DFT results

r²SCAN run on InPt2Y2 (P4/mbm) finished: electrons per atom (filled shells, In 5p) = 2.3, band centre from the Fermi level (filled shells, In 5p) = -2.48 eV
r²SCAN run on Pt4Rh5 (I4/mmm) finished: states at Fermi level with spin-orbit coupling = 1.56 per eV per atom, cohesive energy with spin-orbit coupling = 5.23 eV/atom
r²SCAN run on Y6GeSi2Se3 (C2/m) finished: volume = 25.0 Å³ per atom
r²SCAN run on AlMnSc2 (P4/mmm) finished: states at the Fermi level per eV per atom of its element (Sc 3d) = 0.71, states at the Fermi level per eV per atom of its element (Mn 3d) = 0.81, states at the Fermi level per eV per atom of its element (Al 3p) = 0.28
r²SCAN run on GeNi3Zr2 (P63/mmc) finished: states at the Fermi level = 0.77 per eV per atom
r²SCAN run on KTaCl2F4 (P42/mcm) finished: cohesive energy with spin-orbit coupling = 4.72 eV/atom
r2SCAN+SOC run on trisilver arsenate (R3c) finished: r2SCAN gap with the coupling = 0.37 eV [experiment: Ag3AsO4 (P-43n): band gap 1.55 eV (powder, diffuse reflectance)]
r²SCAN run on AgPd2S3 (P-3m1) finished: energy above hull = 29 meV/atom, cohesive energy = 3.64 eV/atom, density = 6.26 g/cm³